## AlB2-type magnesium diboride
revTPSS results
longitudinal elastic wave velocity: 10.9 km s⁻¹
transverse sound velocity: 6.84 km s⁻¹
Debye temperature θD: 1034 K
measured: Debye temperature 1050 K (calorimetric, specific heat)

## Ba2YCu3O7 [Pmmm]
PBEsol results
longitudinal elastic wave velocity: 5.72 km s⁻¹
transverse sound velocity: 3.08 km s⁻¹
Debye temperature θD: 433 K
measured: longitudinal speed of sound 4.2 km/s (ceramic, 300 K), transverse speed of sound 2.6 km/s (ceramic, 300 K), Debye temperature 440 K (specific heat)

## gray antimony (Sb)
vdW-DF3-opt2 results
longitudinal elastic wave velocity: 3.41 km s⁻¹
transverse sound velocity: 2.05 km s⁻¹
Debye temperature θD: 204 K
measured: longitudinal speed of sound 3.14 km/s (298 K), transverse speed of sound 1800 m/s, or 1.8 km/s (295 K), Debye temperature 211 K (rhombohedral)

## scheelite-type strontium molybdate(VI) [I4_1/a]
r2SCAN+D3 results
longitudinal elastic wave velocity: 5.14 km s⁻¹
transverse sound velocity: 2.79 km s⁻¹
Debye temperature θD: 378 K
measured: longitudinal speed of sound 5.079 km/s (Hill average from single-crystal elastic constants, ultrasonic pulse), transverse speed of sound 2.83 km/s (298 K, Hill average from single-crystal elastic constants, ultrasonic pulse), Debye temperature 252 K (scheelite, from elastic constants)

## ytterbium hexaboride [Pm-3m]
r2SCAN+D3 results
longitudinal elastic wave velocity: 7.04 km s⁻¹
transverse sound velocity: 3.98 km s⁻¹
Debye temperature θD: 564 K
measured: Debye temperature 274 K

## wurtzite indium mononitride
RPBE results
longitudinal elastic wave velocity: 5.30 km s⁻¹
transverse sound velocity: 2.85 km s⁻¹
Debye temperature θD: 371 K
measured: Debye temperature 660 K (298 K)

## iridium triantimonide [Im-3]
optB86b-vdW results
longitudinal elastic wave velocity: 4.49 km s⁻¹
transverse sound velocity: 2.59 km s⁻¹
Debye temperature θD: 290 K
measured: longitudinal speed of sound 4675 m/s (skutterudite, 298 K, ultrasonic), transverse speed of sound 2.717 km/s (skutterudite, 298 K, ultrasonic), Debye temperature 303 K (skutterudite)

## plumbous fluoride [Fm-3m]
PBEsol results
longitudinal elastic wave velocity: 3.70 km s⁻¹
transverse sound velocity: 1.74 km s⁻¹
Debye temperature θD: 226 K
measured: longitudinal speed of sound 3.407 km/s (fluorite, single crystal, 298 K, Hill average of single-crystal constants, resonance), transverse speed of sound 1.717 km/s (fluorite, 300 K, Hill average of single-crystal elastic constants, ultrasonic pulse), Debye temperature 225 K (cubic, single crystal)

## Nb [Im-3m]
r2SCAN results
longitudinal elastic wave velocity: 4.93 km s⁻¹
transverse sound velocity: 1.67 km s⁻¹
Debye temperature θD: 204 K
measured: longitudinal speed of sound 5068 m/s (293 K), transverse speed of sound 2092 m/s, or 2.092 km/s (293 K), Debye temperature 275 K (compiled low-temperature limit)

## MnGa4 [Im-3m]
revPBE results
longitudinal elastic wave velocity: 5.15 km s⁻¹
transverse sound velocity: 3.13 km s⁻¹
Debye temperature θD: 394 K
measured: Debye temperature 389 K (cubic PtHg4 type, calorimetric, relaxation calorimetry)

## Mn3Sn [P6_3/mmc]
r2SCAN+D4 results
longitudinal elastic wave velocity: 4.25 km s⁻¹
transverse sound velocity: 2.44 km s⁻¹
Debye temperature θD: 317 K

## CdO [Fm-3m]
MS2 results
longitudinal elastic wave velocity: 5.10 km s⁻¹
transverse sound velocity: 2.47 km s⁻¹
Debye temperature θD: 352 K
measured: Debye temperature 255 K (NaCl structure, diffraction, divalent-ion scattering factors, X-ray Debye-Waller factors)

## yttrium nickel borocarbide [I4/mmm]
BLYP results
longitudinal elastic wave velocity: 6.57 km s⁻¹
transverse sound velocity: 3.38 km s⁻¹
Debye temperature θD: 499 K
measured: Debye temperature 501 K (single crystal, 77 K, from elastic constants, from ultrasonic single-crystal elastic constants)

## NaBrO3 [P213]
optB86b-vdW results
longitudinal elastic wave velocity: 4.12 km s⁻¹
transverse sound velocity: 2.38 km s⁻¹
Debye temperature θD: 319 K
measured: longitudinal speed of sound 4 km/s (298 K), transverse speed of sound 2.236 km/s (cubic, single crystal, 300 K, Hill average of single-crystal constants, adiabatic, ultrasonic pulse), Debye temperature 217 K (from elastic constants, BrO3 counted as one unit)

## hcp elemental cadmium
r2SCAN results
longitudinal elastic wave velocity: 3.08 km s⁻¹
transverse sound velocity: 1.65 km s⁻¹
Debye temperature θD: 187 K
measured: longitudinal speed of sound 2.78 km/s (bulk (plate) velocity), transverse speed of sound 1.5 km/s (293 K, isotropic solid), Debye temperature 209 K (low-temperature value)

## chalcopyrite CuInS2 [I-42d]
revTPSS results
longitudinal elastic wave velocity: 4.59 km s⁻¹
transverse sound velocity: 2.20 km s⁻¹
Debye temperature θD: 262 K
measured: Debye temperature 264 K (chalcopyrite)

## pyrochlore neodymium zirconium oxide
r2SCAN+rVV10 results
longitudinal elastic wave velocity: 6.95 km s⁻¹
transverse sound velocity: 3.87 km s⁻¹
Debye temperature θD: 535 K
measured: Debye temperature 514 K (pyrochlore, powder, calorimetric, heat capacity)

## fcc elemental lead
r2SCAN results
longitudinal elastic wave velocity: 2.32 km s⁻¹
transverse sound velocity: 0.993 km s⁻¹
measured: longitudinal speed of sound 2160 m/s (rolled), transverse speed of sound 0.7 km/s (isotropic)

## rock salt muriate of potash
revPBE+D3 results
longitudinal elastic wave velocity: 3.85 km s⁻¹
transverse sound velocity: 2.17 km s⁻¹
Debye temperature θD: 218 K
measured: longitudinal speed of sound 3.92 km/s (298 K), transverse speed of sound 2.175 km/s (295 K, Voigt-Reuss-Hill average of measured elastic constants), Debye temperature 230 K (approximate)

## wurtzite ZnO [P63mc]
optB88-vdW results
longitudinal elastic wave velocity: 5.85 km s⁻¹
transverse sound velocity: 2.71 km s⁻¹
Debye temperature θD: 395 K
measured: longitudinal speed of sound 6.33 km/s, transverse speed of sound 2945 m/s, or 2.945 km/s (wurtzite), Debye temperature 414 K (calorimetric, T→0 limit from published cryogenic heat capacities)

## rhombohedral elemental sulfur [R-3]
rVV10 results
longitudinal elastic wave velocity: 3.58 km s⁻¹
transverse sound velocity: 2.04 km s⁻¹
Debye temperature θD: 228 K
measured: S (α, orthorhombic, Fddd): Debye temperature 527 K (298 K)

## CaMn2O4 [Pbcm]
r2SCAN+rVV10 results
longitudinal elastic wave velocity: 7.16 km s⁻¹
transverse sound velocity: 4.13 km s⁻¹
Debye temperature θD: 617 K

## rhombohedral diantimony tritelluride
MS2 results
longitudinal elastic wave velocity: 1.97 km s⁻¹
transverse sound velocity: 1.31 km s⁻¹
Debye temperature θD: 109 K
measured: longitudinal speed of sound 2900 m/s (bulk reference value), transverse speed of sound 1.75 km/s (polycrystal, 300 K, resonant ultrasound), Debye temperature 157 K

## SrAuSi3 [I4mm]
rVV10 results
longitudinal elastic wave velocity: 4.52 km s⁻¹
transverse sound velocity: 2.41 km s⁻¹
Debye temperature θD: 294 K
measured: Debye temperature 410 K (polycrystal, calorimetric, low-temperature specific heat)